nickel bismuth platinum oxide (Ni$_{3}$Bi$_{2}$PtO$_{8}$) (space group P-1) by r2SCAN -> largest spin moment on one atom 1.580 μB
Eu-W-Fe compound EuW$_{2}$Fe$_{10}$ (space group Immm) by PBE+U -> energy of formation 0.12 eV/atom
rock-salt lead(II) selenide (space group Fm-3m) by PBEsol -> energy of formation -0.54 eV/atom; vs observed: formation enthalpy = -98.5 kJ/mol, or -0.51044 eV/atom (298.15 K)
PbGeSSe (space group Pm) by LDA (remark: doubtful: it includes the strain energy of another functional's geometry) -> energy of formation -0.36 eV/atom
Ta-Mo compound TaMo$_{3}$ (space group P4/mmm), on the lattice of WMo3 by PBEsol (remark: doubtful) -> Drude plasma energy (along c) 8.057 eV
TaSbO$_{5}$ (space group Cmmm) by PBE -> density 6.451 g/cm³, mean distance to the nearest neighbour 1.948 Å, lattice constant a 3.910 Å, lattice constant b 13.08 Å, lattice constant c 7.706 Å
tetragonal diiron arsenide by r2SCAN -> density of states within about 0.2 eV of the Fermi level 0.663 states/eV per atom, spin polarisation near the Fermi level -34.34 %, largest spin moment on one atom 2.836 μB; vs observed: ordered moment = 2.05 μB (for Fe, on the Fe site with the larger moment)
ZnSiN2 (space group P21/c) by PET-MAD-S 1.6 (machine-learned potential) -> volume 10.8 Å³/atom
zircon-type ZrSiO$_{4}$ by PBE -> hole mass (harmonic mean over directions) 2.493 m_e
ordered In$_{0.5}$Ga$_{0.5}$S$_{0.5}$Se$_{0.5}$ (space group P3m1), +1.2% biaxial strain in the (0001) plane by MACE-MPA-0+D3(BJ) (machine-learned potential) -> lowest optical phonon at the zone centre (negative if imaginary) 20.13 cm⁻¹
WSeTe, nanosheet, -2.4% biaxial strain in its plane by WC -> calculated smallest direct gap 1.373 eV
NaNiO$_{2}$ (sodium nickelate) (space group P2$_{1}$/c), +3% biaxial strain in the (001) plane, other dimensions held by AM05 -> net moment 0.25 μB/atom
Ru-Mo compound RuMo$_{4}$ (space group I4/mmm) by PBE -> density of states within about 0.2 eV of the Fermi level 0.863 states/eV per atom
PbSnTi2O6 (space group P4/mmm), on the lattice of PbSnZr2O6 by revPBE (remark: doubtful) -> mean electron mass 0.78 m_e
In$_{2}$Si$_{2}$O$_{7}$ (indium pyrosilicate) (space group C2/m), -2.4% uniaxial strain along [100] by PBEsol -> volume 12.0 Å³/atom; vs observed: unstrained In2Si2O7 (C2/m): volume = 11.89 Å³/atom (300 K, diffraction)
Cd7S3Se2Te2 (space group Imm2) by mBJ -> calculated band gap 1.57 eV
willemite-II trisilicon tetranitride by PBE -> volume 9.8 Å³/atom; vs observed: Si3N4 (P63/m): volume = 10.40 Å³/atom (295 K, diffraction)
Hf-Ag-Zn-Al compound Hf$_{4}$AgZnAl$_{6}$ (space group C2/m), +4.5% shear strain between [010] and [100] by LAK -> density of states within about 0.4 eV of the Fermi level 0.495 states/eV per atom
indium gallium antimonide (InGa$_{2}$Sb$_{3}$) (space group R3) by mBJ -> hole mass (harmonic mean over directions) 0.094 m_e
ordered InAl$_{0.5}$Ga$_{0.5}$O$_{3}$ (space group R3), +2.25% shear strain between [1-100] and [0001] by HSE06@PBE -> calculated band gap 3.76 eV
La-Zn compound LaZn$_{2}$ (space group P6/mmm), +1.5% shear strain between [1-100] and [0001] by PBE+D3(BJ) -> density of states within about 0.2 eV of the Fermi level 0.828 states/eV per atom, mean Fermi velocity 4.006 10⁵ m/s
PbHgSSe (space group P3m1) by PBE (remark: doubtful: the gap is so narrow that the bands may be inverted) -> hole mass (harmonic mean over directions) 0.165 m_e
ZnCdPbO3 (space group P4mm) by r²SCAN+rVV10 -> lattice constant a 4.047 Å, lattice constant c 11.56 Å, density 7.594 g/cm³, mean distance to the nearest neighbour 2.153 Å, shortest distance from O to its first shell of neighbours 2.047 Å, longest distance from O to its first shell of neighbours 2.353 Å
WMo3O12, sheet, +1% biaxial strain in its plane by GLLB-SC -> hole mass (harmonic mean over directions) 1.433 m_e
GePb$_{6}$C$_{7}$ (space group R3m) by rev-vdW-DF2 -> volume 17.8 Å³/atom
Zn4InScO7 (space group P63/mmc), on the lattice of Zn4InGaO7 by HSE06 -> calculated band gap 3.00 eV
barium zinc selenide (BaZnSe$_{2}$) (space group P3m1), at 1 GPa by PBE -> calculated smallest direct gap 1.059 eV
β-GaAlO$_{3}$ (space group C2/m) by SevenNet-0 (machine-learned potential) -> volume 10.2 Å³/atom
Ag$_{2}$LiCl$_{2}$Br (space group P3m1), -1.5% biaxial strain in the (0001) plane by PBEsol -> lattice constant a 3.789 Å, lattice constant c 9.588 Å, density 5.203 g/cm³, mean distance to the nearest neighbour 2.667 Å, shortest distance from Cl to its first shell of neighbours 2.570 Å, longest distance from Cl to its first shell of neighbours 2.738 Å
titanium chromium carbide (TiCrC) (space group P3m1) by MACE-MPA-0 (machine-learned potential) (remark: without LO-TO splitting) -> top optical phonon 500 cm-1
AgTlTe2 (space group I-4m2) by r²SCAN+rVV10 (remark: doubtful) -> density of states within about 0.2 eV of the Fermi level 0.343 states/eV per atom
BaTiS$_{3}$ (barium titanium trisulfide) (space group P6$_{3}$/mmc) by LDA -> density of states within about 0.2 eV of the Fermi level 0.275 states/eV per atom